We ran mBJ on N8 Si5 Sr2 (Pmn2_1, #31) (at the r2SCAN geometry) and found that its calculated band gap is 4.52 eV. As measured, it has an optical gap of 4.4 eV (approximate, reflection spectrum).

When β-dimolybdenum nitride is calculated with revPBE, the formation energy from the elements is -0.17 eV per atom. When it is measured, the formation enthalpy is -81.89 kJ/mol (powder, 298 K, combustion calorimetry).

We ran vdW-DF-cx on fluorite CdF2 (Fm-3m) and found that its compression modulus is 104 GPa. Measurements on it find a bulk modulus of 106 GPa.

We ran vdW-DF-cx on A15 Ti3Ir (Pm-3n, #223) and found that its spin contribution to the Ti magnetic moment is 0.00 Bohr magnetons.

We ran DFT-r2SCAN on CdI2-type cobaltous bromide and found that its orientation-averaged shear modulus G is 9.50 GPa, its tensile modulus (isotropic) is 24.1 GPa, its isotropic Poisson's ratio is 0.266, its second-order elastic constant C11 is 66.7 GPa, its second-order elastic constant C12 is 23.9 GPa and its second-order elastic constant C13 is 3.9 GPa.

We ran optB86b-vdW, Reuss's bound, as under hydrostatic pressure on hexagonal lanthanum sesquioxide and found that its compression modulus is 114 GPa. In experiments on it, the bulk modulus is 102 GPa (powder, high-pressure X-ray diffraction).

We ran DFT (LDA) on perovskite samarium scandium oxide (remark: of the electrons alone, at long wavelengths) and found that its real part of the refractive index is 2.21 and its double refraction is 0.0631. Measurements on SmScO3 (Pnma) find a refractive index of 2.07 (film, ellipsometry at 400 nm).

We ran SCAN on marcasite-type RuSb2 (Pnnm) and found that its a is 5.943 Å, its b-axis lattice constant is 6.674 Å and its c is 3.203 Å. As measured, it has a = 5.951, b = 6.674, c = 3.179 Å (diffraction, on the paper's own axes).